Calculations on CuAl<sub>2</sub> (I4/mmm, No. 139) (biaxial ε<sub>∥</sub> = +1.2%, (001) plane) with EAM (force field) yield a volume per atom of 14 Å^3/atom. Experimentally, unstrained CuAl2 (I4/mcm) has a volume of 14.96 Å³/atom (diffraction).
Calculations on Si (pressure: 1.5 GPa) with PBE yield a volume per atom of 20 Å^3/atom. Measurements on Si (Fd-3m) at ambient pressure find a volume of 20.02 Å³/atom (diffraction).
Calculations on CoPdSi<sub>4</sub> (R-3m, No. 166) with PBEsol yield a volume per atom of 14 Å^3/atom.
With PET-OMat-S (machine-learned potential), we obtain for BiPO4 (Pbcn) a volume per atom of 13 Å^3/atom. Experiment gives BiPO4 (P21/m) a volume of 13.44 Å³/atom (diffraction).